First-principles data

According to HSE, LiCuO [I4/mmm] has a calculated E_g (direct) of 2.99 eV and a calculated band gap with SOC of 2.28 eV.

According to HSE, NaH3As2O7 [C2/m] has a calculated E_g (direct) of 5.70 eV and a calculated band gap with SOC of 5.52 eV.

At the HSE level, K3Na3FeCl8 [C2/m] shows a calculated E_g (direct) of 3.91 eV.

According to HSE, CaCl2·2H2O [Pbcn] has a calculated E_g (direct) of 6.89 eV and a calculated band gap with SOC of 6.88 eV.

At the HSE level, CsScCl2F2 [P4/mmm] shows a calculated E_g (direct) of 6.18 eV and a calculated band gap with SOC of 6.12 eV.

At the HSE level, C10H12N2O2S [P-1] shows a calculated E_g (direct) of 4.38 eV and a calculated band gap with SOC of 4.36 eV.

According to HSE, Tl3Br2Cl [Immm] has a calculated E_g (direct) of 2.79 eV, a calculated band gap with SOC of 2.56 eV and a calculated E_g^dir (with SOC) of 2.56 eV.

At the HSE level, Rb2Al2O(OH)6 [Aea2] shows a calculated E_g (direct) of 6.30 eV and a calculated band gap with SOC of 6.30 eV.

At the HSE level, Cs3AsO4 [Pnma] shows a calculated E_g (direct) of 5.15 eV and a calculated band gap with SOC of 5.15 eV.

At the HSE level, SrMgAsBr [R-3m] shows a calculated E_g (direct) of 2.99 eV and a calculated band gap with SOC of 2.40 eV.

According to HSE, K3Na2AuP2 [P6_3/mmc] has a calculated E_g (direct) of 1.25 eV, a calculated band gap with SOC of 1.20 eV and a calculated E_g^dir (with SOC) of 1.20 eV.

At the HSE level, TlSc(SeO4)2 [C2/m] shows a calculated E_g (direct) of 5.27 eV, a calculated band gap with SOC of 5.08 eV and a calculated E_g^dir (with SOC) of 5.24 eV.

At the GW (G₀W₀@r2SCAN) level, CaAlO(BO3) [Ccc2] shows a calculated E_g (direct) of 7.99 eV, a quasi-particle pole strength at the valence band top of 0.80 and a CBM quasiparticle weight Z of 0.88.

According to GW (G₀W₀@HSE06), monoclinic AgO has a calculated E_g (direct) of 1.24 eV, a quasi-particle pole strength at the valence band top of 0.71, a CBM quasiparticle weight Z of 0.73, a calculated band gap with SOC of 0.97 eV and a calculated E_g^dir (with SOC) of 1.24 eV. As measured, it has a band gap of 1.1 eV (upper end of a quoted experimental range).

At the r2SCAN+rVV10 level, Tl2LaP2S7 [C2/m] shows a calculated E_g (direct) of 2.41 eV and a calculated band gap with SOC of 2.33 eV.

According to GW (G₀W₀@r2SCAN), wolframite-type ScTaO4 [P2/c] has a calculated E_g (direct) of 6.35 eV, a quasi-particle pole strength at the valence band top of 0.76, a CBM quasiparticle weight Z of 0.80, a calculated band gap with SOC of 6.34 eV and a calculated E_g^dir (with SOC) of 6.34 eV.

According to HSE, CaMgSi [Pnma] has a calculated E_g (direct) of 0.33 eV, a calculated band gap with SOC of 0.29 eV and a calculated E_g^dir (with SOC) of 0.34 eV. Experimentally, it has a band gap of 0.26 eV (photoemission).

According to HSE, Al3Te3I [Pnma] has a calculated E_g (direct) of 2.54 eV, a calculated band gap with SOC of 2.50 eV and a calculated E_g^dir (with SOC) of 2.50 eV.

According to HSE, RbK2AsBr6 [R3] has a calculated E_g (direct) of 3.99 eV and a calculated band gap with SOC of 3.84 eV.

According to HSE, SbTeAt [P3m1] has a calculated E_g (direct) of 1.04 eV, a calculated band gap with SOC of 0.32 eV and a calculated E_g^dir (with SOC) of 0.32 eV.

At the HSE level, Tb4GaSbS9 [Aea2] (remark: 4f levels left out) shows a calculated E_g (direct) of 3.16 eV, a calculated band gap with SOC of 3.07 eV and a calculated E_g^dir (with SOC) of 3.09 eV. In the lab, it shows a band gap of 2.44 eV (orthorhombic).

According to HSE, NaNiCl4 [P-1] has a calculated E_g (direct) of 1.21 eV.

According to HSE, FrPbF3 [R3c] has a calculated E_g (direct) of 4.47 eV, a calculated band gap with SOC of 3.42 eV and a calculated E_g^dir (with SOC) of 3.44 eV.

At the HSE level, GaSe [C2/m] shows a calculated E_g (direct) of 2.24 eV and a calculated band gap with SOC of 1.45 eV. Measurements on GaSe (phase not stated) find a band gap of 2.01 eV. Measurements on GaSe (ε, P-6m2) find a smallest direct gap of 2.03 eV (single crystal, 300 K, from excitonic lineshape fit to absorption edge, E perpendicular to c, optical absorption).

According to r2SCAN+rVV10, K4NiAs2 [R-3m] has a calculated E_g (direct) of 0.90 eV.

At the HSE level, SrCaMnF6 [P312] shows a calculated E_g (direct) of 5.48 eV.

At the GW (G₀W₀@r2SCAN) level, tetragonal PtS shows a calculated E_g (direct) of 1.46 eV, a quasi-particle pole strength at the valence band top of 0.75, a CBM quasiparticle weight Z of 0.78, a calculated band gap with SOC of 1.34 eV and a calculated E_g^dir (with SOC) of 1.37 eV. Experimentally, PtS (P42/mmc) has a band gap of 0.64 eV (thermal gap) and an optical gap of 0.8 eV (tetragonal, B17, polycrystal).

According to HSE, Ba2Cu2CmNbO8 [P4/mmm] has a calculated E_g (direct) of 1.98 eV.

According to HSE, Bi3O4Cl [P4/mmm] has a calculated E_g (direct) of 2.54 eV, a calculated band gap with SOC of 1.82 eV and a calculated E_g^dir (with SOC) of 2.37 eV. In the lab, Bi3O4Cl (C2/c) shows an optical gap of 2.79 eV (powder, indirect).

According to r²SCAN, ordered Ba0.5Ca0.5TcO4 [P-3m1] has a calculated E_g (direct) of 0.34 eV.

At the HSE level, CaEu2V2O8 [R-3m] shows a calculated E_g (direct) of 1.66 eV.

According to HSE, Cs2Tl2TeSe2 [C2/m] has a calculated E_g (direct) of 0.95 eV, a calculated band gap with SOC of 0.68 eV and a calculated E_g^dir (with SOC) of 0.88 eV.